First-principles data

compound; symmetry; system; theory; atomic volume [Å³ per atom]; observed
tetragonal V₂MoAu; No. 123; -; r2SCAN+SOC; 14.8; -
tetragonal Al₂AsSb; No. 115; -; MS2; 26.0; -
orthorhombic In₃GaAs₂Bi₂; No. 25; -; r2SCAN+D4; 31.3; -
cubic CaGa₃; No. 221; -; DFT-PBEsol; 19.3; -
ZnIn2Se4; P-42m; -2% biaxial strain in the (001) plane; vdW-DF3-opt1; 26.2; unstrained ZnIn2Se4 (I-4): volume = 26.60 Å³/atom (diffraction)
rhombohedral ZrTe₂; No. 166; -; HSE06+D3(BJ); 29.1; -
Cd3Hg2Zn3S8; P3m1; at 1.5 GPa; Stillinger-Weber (force field); 22.4; -
Ta3Al; Cmcm; -; SevenNet-l3i5 (machine-learned potential); 17.6; -
MgY2Te4; R-3m; -; BEEF-vdW; 34.1; -
tetragonal MgCdSi₂P₄; No. 82; -; DFT (r2SCAN); 21.0; -
tetragonal Ti₄GeSi₇; No. 99; -; DFT (r2SCAN); 14.3; -
CaO3; Aea2; +1.5% biaxial strain in the (001) plane; SevenNet-0 (machine-learned potential); 13.0; -